Simulation summary

r2SCAN+rVV10 run on LiMg2Pt (Fm-3m), neutral Pt vacancy, 32-atom cell, from the pure elements (remark: doubtful: it includes the strain energy of another functional's geometry) finished: energy of formation = 3.05 eV
GGA-PBE run on ordered Ga₀.₆Al₀.₄P₀.₆As₀.₄ (Cm), Hg_Ga center (next to 3 As and 1 P), x_Hg = 16.7% finished: length of lattice vector a = 13.22 Å, length of lattice vector b = 3.930 Å, unit-cell parameter c = 9.819 Å, average of the 4 shortest interatomic distances from the doping site = 2.611 Å, relative change in volume per atom = 1.916 %
GGA-PBE run on C₂NbZr (R3̄m), (112̄0) surface, t_film = 8.0 Å finished: theoretical band-gap energy = 0.00 eV
r2SCAN+rVV10 run on HgPSe3 (C2/c), sheet, 1 layer finished: ionization potential = 5.98 eV
PET-MAD-S 1.6 (machine-learned potential) run on Pb₄Se₅Sn (I4/mmm) finished: G_Hill = 22.77 GPa, VRH-averaged elastic modulus E = 58.93 GPa, elastic stiffness c11 = 77.21 GPa, elastic stiffness c12 = 51.00 GPa, elastic stiffness c13 = 15.21 GPa, elastic stiffness c33 = 112.6 GPa
GGA-PBEsol run on CNTi₂ (Pmmn), (001) surface, t_film = 18.1 Å finished: workfunction = 3.92 eV
GGA-PBEsol run on CsCl-type LiPb finished: volume per atom = 21.6 Å³/atom [experiment: volume = 21.84 Å³/atom (diffraction)]
DFT-LDA run on magnesium fluoride (MgF₂) (Imma), neutral Fᵢ center, F-rich limit, 24-atom supercell (remark: doubtful: it includes the strain energy of another functional's geometry) finished: energy of formation = 0.25 eV
PBEsol+U run on rutile MnF2 (P42/mnm), (001) surface, 9.9 Å film (remark: not the ground state) finished: specific surface energy = 0.84 J/m^2
EAM (force field) run on FeNi₂Pd₂Pt (C2), (100) surface, t_film = 8.7 Å finished: specific surface energy = 1.75 J/m^2
r2SCAN meta-GGA run on ordered Sc₀.₆In₀.₂Al₀.₂N (R3m), neutral Al_Sc center (site 3 of 3), relative to the pure elements, supercell of 30 atoms (remark: doubtful: it includes the strain energy of another functional's geometry) finished: energy of formation = 2.29 eV
AM05 run on CoPt (Pmma), (001) surface, t_film = 18.2 Å finished: average DOS within approximately ±0.2 eV of the Fermi level = 1.152 states/eV per atom, spin polarization around the Fermi energy = -63.85 %, highest spin moment of any atom = 1.913 μB
PW91 run on BHfRu (P6̄2m) (remark: doubtful: it includes the strain energy of another functional's geometry) finished: formation energy = -0.71 eV/atom
GGA-PBEsol run on GeHf₂ (I4/mcm) finished: length of lattice vector a = 6.548 Å, unit-cell parameter c = 5.241 Å [experiment: a = 6.574, c = 5.361 Å (CuAl2 type)]
DFT-LDA run on N₈Sn₃Zr₃ (R3̄m), neutral V_Zr center (6-fold site), cell size N_atoms = 28 finished: net magnetic moment of the simulation cell (spin only) = 4 μB, highest spin moment of any atom = 0.556 μB
GGA-PBE run on H₃Mg₃N (Pm3̄m), Cd_Mg center, sublattice concentration 1/12 (remark: doubtful: it includes the strain energy of another functional's geometry) finished: energy of substitution = 2.17 eV
GGA-PBEsol run on D022 zirconium trialuminide (I4/mmm), Ga_Al center (site 2 of 2), sublattice concentration 1/27 finished: average DOS within approximately ±0.4 eV of the Fermi level = 0.357 states/eV per atom
GGA-PBEsol run on Si2CGe (R3m), neutral Ge vacancy, 28-atom cell finished: average DOS within approximately ±0.4 eV of the Fermi level = 0.157 states/eV per atom
WC run on Cu6GaSn (P-6m2), neutral H interstitial, 24-atom cell, from the pure elements (remark: doubtful: it includes the strain energy of another functional's geometry) finished: energy of formation = 0.45 eV
PBEsol+D3(BJ) run on ordered HgS₀.₈Te₀.₂ (I4̄m2) finished: formation energy = -0.20 eV/atom
GGA-PBE run on ordered WTaSe₀.₅S₀.₅Te₃ (Pm) (remark: doubtful: it relaxed to a cell whose proportions differ from the given one's by over 8%) finished: volume per atom = 27.6 Å³/atom
GGA-PBEsol run on L10 titanium aluminide, (110) surface, t_film = 9.9 Å finished: specific surface energy = 1.80 J/m^2
GGA-PBEsol run on trirutile zinc antimonate, (100) surface, t_film = 9.4 Å finished: specific surface energy = 1.15 J/m^2
GGA-PBE run on ordered In₀.₃₇₅Ga₀.₆₂₅P₀.₇₅As₀.₁₂₅Sb₀.₁₂₅ (Cm) finished: avg. distance from In to its 4 NNs = 2.580 Å, avg. distance from Ga to its 4 NNs = 2.472 Å